Calculated properties

crystal	space group	system	observed	method	remark	ionization energy [eV]
ZnSnSeTe	-	neutral antisite Sn on the Zn sublattice (Sn$_{\mathrm{Zn}}$) in a sheet, 36-atom host supercell	-	HSE06 hybrid DFT	doubtful	5.69
Cd3Zn3S4Se2	C2	(100) surface, 6.0 Å film	-	GGA-PBEsol	-	5.87
SnMgNa$_2$Se$_4$(100) surface	#82	13.8 Å slab	-	DFT-LDA	-	5.73
MgZnTe2	-	(110) film, about 11 Å thick	-	HSE06 hybrid DFT	-	6.02
Ga$_3$InN$_2$Sb$_2$(010) surface	#8	7.6 Å slab	-	HSE06 hybrid DFT	-	5.20
InSnRbCl$_6$(11-20) surface	#149	7.0 Å slab	-	r2SCAN meta-GGA	-	7.10
RaBiO2I	Cmcm	(100) surface, 12.3 Å film	-	GGA-PBEsol	-	5.19
Mg$_2$BaP$_2$O$_8$(10-11) surface	#147	12.0 Å slab	-	BEEF-vdW	-	6.56
FeYF$_6$	#12	freestanding sheet, 2-layer	-	DFT-LDA	-	8.80
ordered Sn$_{0.25}$Ge$_{0.75}$(110) surface	#122	H-passivated thin film, t = 6.3 Å	-	GGA-PBEsol	-	4.57
KCl2	C2/m	(010) surface, 8.7 Å film	-	HSE06 hybrid DFT	-	6.80
alpha-PbO2-type magnesium fluoride(010) surface	-	8.3 Å slab	-	WC	-	8.31
rutile SnO2	P42/mnm	(101) surface, 8.0 Å film	SnO2 (rutile, P42/mnm): ionisation energy 8.5 eV	r²SCAN+SOC	-	7.42
In2PSb	Ima2	(010) surface, 11.0 Å film	-	GGA-PBEsol	-	4.63
GaZn$_2$PN$_4$(100) surface	#82	8.9 Å slab	-	GGA-PBEsol	-	6.20
LiSn3BiTe5	-	(11-20) film, about 9 Å thick (on the ordered crystal's own axes), with Ge for the outermost Sn	-	r2SCAN meta-GGA	-	4.69
SnAuLa(11-20) surface	#186	4.8 Å slab	-	r2SCAN meta-GGA	-	3.65
InLiK$_2$As$_2$(110) surface	#64	9.9 Å slab	-	GGA-PBEsol	-	3.60
CuC$_4$N$_2$H$_4$Cl$_2$	-	neutral antisite C on the N sublattice (C$_{\mathrm{N}}$) in a sheet, 26-atom host supercell	-	r2SCAN meta-GGA	-	5.98
BaZrN2	-	(100) film, about 10 Å thick, with Ca for the outermost Ba	-	vdW-DF3-opt2	-	3.42
PdCs$_2$Te$_2$(010) surface	#71	16.4 Å slab	-	r2SCAN meta-GGA	-	3.98
Zr$_2$HfS$_6$	#148	freestanding sheet, 2-layer	-	r²SCAN+D3(BJ)	-	6.75
SiGe2N4	P21/m	(010) surface, 4.5 Å film	-	r2SCAN meta-GGA	-	6.19
Tl2ZnF4	I4/mmm	(100) surface, 4.1 Å film	-	GGA-PBEsol	-	6.49